Calculated properties

compound  symmetry  case  functional  remark  result  experimental value
L10 CoPt  P4/mmm, tetragonal  -0.75% (001) biaxial strain  PBEsol  -  a-axis lattice constant 2.635 Å; c-axis lattice parameter 3.695 Å; calculated density 16.44 g/cm^3; mean nearest-neighbor separation 2.624 Å; shortest center-to-vertex distance in the Pt coordination polyhedron 2.624 Å; maximum distance from Pt to its first-shell neighbors 2.635 Å  unstrained CoPt (P4/mmm): a = 2.691, c = 3.684 Å (diffraction); unstrained CoPt (phase not stated): density 15.7 g/cm³ (X-ray density)
strontium magnesium phosphide (SrMg5P4)  P-3m1, trigonal  -  HSE06  -  a-axis lattice constant 4.215 Å; c-axis lattice parameter 13.75 Å; calculated density 2.614 g/cm^3; mean nearest-neighbor separation 2.640 Å; shortest center-to-vertex distance in the P coordination polyhedron 2.551 Å; maximum distance from P to its first-shell neighbors 2.864 Å  -
tantalum tungsten boride (Ta2WB6)  R-3m, rhombohedral  -  r2SCAN  -  a-axis lattice constant 5.300 Å; c-axis lattice parameter 10.04 Å; calculated density 12.45 g/cm^3; mean nearest-neighbor separation 1.957 Å; shortest center-to-vertex distance in the W coordination polyhedron 2.428 Å; maximum distance from W to its first-shell neighbors 2.428 Å  -
La-Ni-Ag-In compound La5Ni2Ag2In2  Pbam, orthorhombic  -  PBE  -  a-axis lattice constant 8.309 Å; b lattice parameter 18.39 Å; c-axis lattice parameter 3.746 Å  -
calcium copper oxide (CaCuO2)  Cmmm, orthorhombic  at 16 gigapascals  r2SCAN  -  a-axis lattice constant 5.270 Å; b lattice parameter 10.74 Å; c-axis lattice parameter 2.974 Å; calculated density 5.350 g/cm^3; mean nearest-neighbor separation 2.010 Å; shortest center-to-vertex distance in the Ca coordination polyhedron 2.344 Å  -
CdS  R3m  at 4.5 GPa  HSE06  -  a-axis lattice constant 4.077 Å; c-axis lattice parameter 29.86 Å; calculated density 5.023 g/cm^3; mean nearest-neighbor separation 2.493 Å; shortest center-to-vertex distance in the S coordination polyhedron 2.492 Å; maximum distance from S to its first-shell neighbors 2.497 Å  CdS (hexagonal, P63mc) at ambient pressure: density 4.82 g/cm³ (298 K)
niobium nickel germanide (NbNiGe)  Pnma, orthorhombic  +1% (001) biaxial strain  r2SCAN  -  a-axis lattice constant 6.357 Å; b lattice parameter 3.792 Å; c-axis lattice parameter 7.105 Å; calculated density 8.695 g/cm^3; mean nearest-neighbor separation 2.451 Å; shortest center-to-vertex distance in the Nb coordination polyhedron 2.684 Å  -
V-Fe-Ir-Ni compound VFeIrNi  Pmmm, orthorhombic  -  PBEsol  doubtful  a-axis lattice constant 3.592 Å; b lattice parameter 3.646 Å; c-axis lattice parameter 3.650 Å; calculated density 12.43 g/cm^3; mean nearest-neighbor separation 2.559 Å; shortest center-to-vertex distance in the V coordination polyhedron 2.559 Å  -